First-principles data

With r²SCAN, we obtain for Ti15SbS32 (R-3m) a crystal density of 3.23 g/cm^3, an energy above the convex hull of competing phases of 25 meV/atom, an energy of cohesion of 4.88 eV atom⁻¹ and a DOS at the Fermi level of 0.17 per eV per atom. With r²SCAN, we obtain for V7OsSc8O32 (C2) a crystal density of 4.70 g/cm^3, an energy above the convex hull of competing phases of 46 meV/atom and an energy of cohesion of 6.40 eV atom⁻¹. Calculations on AgP2 (P21/c) with r²SCAN yield a volume per atom of 19 Å³/atom. Experimentally, AgP2 (P21/c) has a volume of 18.76 Å³/atom (diffraction). Calculations on monoclinic Cu2SiS3 with r²SCAN yield a crystal density of 4.00 g/cm^3, an energy above the convex hull of competing phases of 6 meV/atom and an energy of cohesion of 4.10 eV atom⁻¹. When it is measured, the density is 3.63 g/cm³ (low-temperature). Calculations on VNa2O3 (C2/m) (element: O, face: (1 3 1)) with r²SCAN yield a surface V_O formation energy of 4.49 eV. With r²SCAN, we obtain for the (101) surface of Sc5GeTe4 (C2/m) a surface energy σ of 0.6 J/m^2. Calculations on In2Sr3O6 (I4/mmm) with r²SCAN yield a CBM effective mass of 0.35 m₀. Calculations on FeAl (P4/mmm) (transition: Néel) with r²SCAN yield a magnetic disordering energy of 216 meV per spin, a fraction of the local moment magnitude retained in the spin-disordered state of 97 % and a pressure change ΔP induced by magnetic disorder of 0.6 GPa. With r²SCAN, we obtain for Cu4Nd3Ge4 (Immm) an enthalpy of formation of -0.7 eV atom⁻¹. With r2SCAN, against HSE06's band edges, we obtain for vanadium incorporated on the Mo sublattice in orthorhombic Mo3Al2O12 an acceptor level above the VBM of 2.12 eV and a depth ΔE of the deepest defect level from the closer of Ec and Ev of 2.12 eV. Calculations on W3Bi17O34 (P1) with r²SCAN yield an incompressibility of 50 GPa. Calculations on Rh8Ru (I4/mmm) with r²SCAN yield a calculated energy band gap of 0.0 eV.